Calculated properties

compound	space group	system	method	remark	result	expt.
K$_{2}$TeO$_{3}$	P$\bar{3}$	-	GGA-PBEsol	without LO-TO splitting	highest zone-center phonon frequency 745 cm-1	-
PtRhFe$_{2}$B$_{4}$	Pm	-	GGA-PBEsol	-	calculated band gap 0.00 eV	-
ZrSiC$_{2}$	P6$_{3}$mc	-	SevenNet-0 (machine-learned potential)	-	shear modulus (Hill average) 61.59 GPa; Young's modulus (Hill average) 166.1 GPa; elastic constant C11 287.9 GPa; elastic constant C12 141.6 GPa; elastic constant C13 119.0 GPa; elastic constant C33 313.2 GPa	-
CuScSrS$_{3}$	Cmcm	lattice fixed to that of SrLuCuS$_{3}$	GGA-PBE	-	hole mass (harmonic mean over directions) 0.624 m_e	-
FeIrBi$_{2}$O$_{6}$	P4mm	-	r²SCAN	-	calculated band gap 0.00 eV	-
In$_{2}$CdGeO$_{6}$	P$\bar{6}$m2	-	SCAN	-	density of states within about 0.2 eV of the Fermi level 0.083 states/eV per atom	-
Ni$_{2}$PtCo	P2/m	-	r2SCAN+rVV10	-	density of states within about 0.2 eV of the Fermi level 0.809 states/eV per atom; mean Fermi velocity 3.328 10⁵ m/s; spin polarisation near the Fermi level -60.56 %; largest spin moment on one atom 2.029 μB	-
InP	-	+2.4% (110) biaxial strain, out-of-plane dimension fixed	GGA-PBE	-	energy relative to the unstrained cell 11.93 meV/atom; mean in-plane stress, positive in tension 3.139 GPa	-
GdLiS$_{2}$O$_{8}$	P$\bar{4}$n2	-	PBE+U	-	largest spin moment on one atom 6.840 μB	-
Ge2SbAlSe5	P3m1	-	r²SCAN	-	calculated smallest direct gap 0.684 eV	-
ordered Si$_{0.5}$Sn$_{0.5}$	Imm2	(001) plane strained biaxially by +1.2%	GFN1-xTB (tight binding)	-	energy relative to the unstrained cell 1.882 meV/atom; mean in-plane stress, positive in tension 0.923 GPa	-
Al	-	-	MACE-MPA-0 (machine-learned potential)	-	volume 16.5 Å³/atom	volume = 16.41 Å³/atom (diffraction)
ordered WS$_{0.5}$Se$_{1.5}$	P3m1	-	LAK	-	calculated smallest direct gap 1.459 eV	-
Cd$_{3}$SSe$_{2}$	Cm	uniaxial strain ∥ [001]: -1%	vdW-DF-C09	-	hole mass (harmonic mean over directions) 0.260 m_e	-
ordered Sc$_{0.875}$In$_{0.125}$N	P2/m	(001) plane strained biaxially by -1.5%	PET-OMat-S+D3(BJ) (machine-learned potential)	-	volume 11.1 Å³/atom	-
thortveitite-type Mg2As2O7	C2/m	-1.5% biaxial strain in the (010) plane	GGA-PBE	-	longest distance from O to its first shell of neighbours 1.730 Å; strain normal to the (010) plane 1.539 %	-
Zr$_{2}$SrBaTe$_{6}$	P$\bar{6}$m2	-	GGA-PBEsol	-	density of states within about 0.2 eV of the Fermi level 0.426 states/eV per atom	-
ordered Sn$_{0.2}$Si$_{0.8}$C	R3m	(10$\bar{1}$0) plane strained biaxially by -1.2%	GFN1-xTB (tight binding)	-	energy relative to the unstrained cell 4.625 meV/atom; mean in-plane stress, positive in tension -5.388 GPa	-
PtHgAs$_{2}$	R3m	-	GGA-PBE	-	calculated band gap 0.00 eV	-
SnGe$_{3}$TeSe$_{3}$	Pm	(001) plane strained biaxially by +1.6%	rVV10	-	hole mass (harmonic mean over directions) 0.466 m_e	-
HfZrSnO6	P3m1	external pressure of 10 GPa	GGA-PBEsol	-	hole mass (harmonic mean over directions) 0.966 m_e	-
Si5C4Ge	R3m	-	GGA-PBEsol	-	formation energy -0.02 eV/atom	-
ordered Sn$_{0.5}$Ge$_{0.5}$N	Ima2	-	GGA-PBEsol	-	longest distance from N to its first shell of neighbours 1.900 Å	-
orthorhombic perovskite TaNaO$_{3}$	Pnma	uniaxial strain ∥ [001]: +1%	GGA-PBE	-	volume 12.2 Å³/atom	unstrained TaNaO3 (Pnma): volume = 12.54 Å³/atom (diffraction)
VNb$_{2}$TaO$_{10}$	Pm	under 6 GPa	PBEsol0	-	calculated band gap 2.91 eV	-
Mo$_{2}$S$_{2}$SeTe	P3m1	(0001) plane strained biaxially by -1.5%	PBE+D3(BJ)	-	lowest optical phonon at the zone centre (negative if imaginary) 34.76 cm⁻¹	-
BiCuH$_{4}$	R$\bar{3}$m	-	PET-MAD-S 1.6 (machine-learned potential)	without LO-TO splitting	highest zone-center phonon frequency 1481 cm-1	-
SnZnN$_{2}$	P3m1	-	revPBE	without LO-TO splitting	highest zone-center phonon frequency 587 cm-1	-
P2Se3	P21/c	+2.4% uniaxial strain along [100]	PBE+D3(BJ)	-	mean transverse strain -0.294 %	-
Ge4SSe2Te	Pm	-	SCAN	-	hole mass (harmonic mean over directions) 1.020 m_e	-
Al$_{3}$Ga$_{3}$As$_{4}$Bi$_{2}$	Cm	lattice fixed to that of Al$_{3}$Ga$_{3}$As$_{4}$Sb$_{2}$	GGA-PBE	-	mean distance to the nearest neighbour 2.503 Å; mean distance from the Bi site to its 4 nearest neighbours 2.708 Å	-
InAl$_{2}$As$_{2}$Bi	P3m1	-	r2SCAN+SOC	-	volume 27.5 Å³/atom	-